{"compound": "L21 MnCu₂Sb", "method": "DFT-HSE06", "cell volume per atom [Å³/atom]": 16}
{"compound": "rhombohedral TlScF₆ (thallium scandium fluoride)", "space_group": "R3̄", "system": "at 10 gigapascals", "method": "DFT-PBEsol", "cell volume per atom [Å³/atom]": 12}
{"compound": "monoclinic CdHg₂ZnS₄ (cadmium mercury zinc sulfide)", "space_group": "Cm", "method": "DFT-HSE06", "cell volume per atom [Å³/atom]": 24}
{"compound": "tetragonal intermetallic Nb₃Au₂", "space_group": "I4/mmm", "method": "r2SCAN+D3(BJ)", "cell volume per atom [Å³/atom]": 17, "experimental value": "volume = 17.34 Å³/atom (diffraction)"}
{"compound": "orthorhombic intermetallic Sr₃Hf₂TiPt₆", "space_group": "Cmmm", "method": "DFT-HSE06", "cell volume per atom [Å³/atom]": 21}
{"compound": "monoclinic HfZrS₃Se", "space_group": "Pm", "system": "+2% strain applied along the [001] axis", "method": "r2SCAN+D3(BJ)", "cell volume per atom [Å³/atom]": 24}
{"compound": "tetragonal Cu₂ZnPbTe₄ (copper zinc lead telluride)", "space_group": "I4̄2m", "method": "DFT (LDA)", "cell volume per atom [Å³/atom]": 28}
{"compound": "Cu2ZnSiS4", "space_group": "Pc", "system": "-2% uniaxial strain along [100]", "method": "DFT-PBEsol", "cell volume per atom [Å³/atom]": 17, "experimental value": "unstrained Cu2ZnSiS4 (Pmn21): volume = 18.26 Å³/atom (296 K, diffraction)"}